First-principles data

When monoclinic ordered SnPtS3.5Se0.5 in Cm (-3% uniaxial strain along [010], other dimensions held) is calculated with GGA-PBE, the calculated minimum direct band gap is 0.894 eV.
We ran GGA-PBEsol on hexagonal lanthanum(III) bromide and found that its V/N is 30.2 A^3/atom. As measured, LaBr3 (P63/m) has a volume of 30.98 Å³/atom (diffraction).